Formula & Symmetry & System & Method & Result & observed \\
\hline
Be$_2$C$_3$ & Pnnm, orthorhombic & - & HSE & calculated min. direct gap 3.102 eV; harmonic average of the effective mass of holes over crystal directions 0.853 m₀ & - \\
InHO & P-1 & - & HSE06+D3(BJ) & calculated min. direct gap 1.855 eV & - \\
Ba$_2$MgBi$_2$ & Cmc2$_1$, orthorhombic & under uniaxial strain of -2.4% in the [010] direction, other dimensions fixed & HSE & calculated min. direct gap 0.977 eV & - \\
MgZrTe$_2$ & P6$_3$/mmc, hexagonal & at 0.5 gigapascals & MS2 & calculated min. direct gap 0.542 eV & - \\
Ca6MoWO12 & R-3 & +2% uniaxial strain along [11-20] & HSE & calculated min. direct gap 4.142 eV & - \\
Al$_4$CO$_4$ & Cmc2$_1$, orthorhombic & - & HSE & calculated min. direct gap 5.333 eV; median optical transition energy 10.90 eV & - \\
AsTlF6 & R-3 & - & ωB97X & calculated min. direct gap 7.510 eV & - \\
C$_2$H$_4$O$_2$SSe & Pc, monoclinic & at 1.5 gigapascals & RS-DDH & calculated min. direct gap 5.586 eV & - \\
InScAl$_2$N$_4$ & P3m1, trigonal & - & HSE & calculated min. direct gap 2.703 eV & - \\
Li$_2$MgSnTe$_4$ & I$\bar{4}$, tetragonal & - & WC & calculated min. direct gap 1.227 eV & - \\
Bi$_2$OS$_2$ & P4/nmm, tetragonal & (001) in-plane biaxial strain of -0.75% & HSE06+D3 & calculated min. direct gap 1.324 eV; ΔE vs. the undeformed cell 1.795 meV/atom; mean biaxial stress (tension positive) -1.529 GPa & unstrained Bi2OS2 (tetragonal layered, CeOBiS2 type, P4/nmm): band gap = 0.99 eV (powder, diffuse reflectance) \\
zinc-blende GaN & - & - & r²SCAN & calculated min. direct gap 2.123 eV & band gap = 3.23 eV (zincblende, 298 K) \\
C5H13Cl3N2Zn & P21 & at 8 GPa & TASK & calculated min. direct gap 7.462 eV & - \\
IrTaO$_4$ & P2/c, monoclinic & - & HISS & calculated min. direct gap 3.087 eV & - \\
Al5GaInP7 & R3m, rhombohedral & under biaxial strain of +1% in the (0001) plane & HSE & calculated min. direct gap 2.249 eV; harmonic average of the effective mass of holes over crystal directions 0.396 m₀; ΔE vs. the undeformed cell 2.485 meV/atom; mean biaxial stress (tension positive) 1.853 GPa & - \\
Sr$_3$V$_2$O$_8$ & R$\bar{3}$m, rhombohedral & - & mBJ & calculated min. direct gap 4.708 eV & optical gap = 3.75 eV (powder, diffuse reflectance edge) \\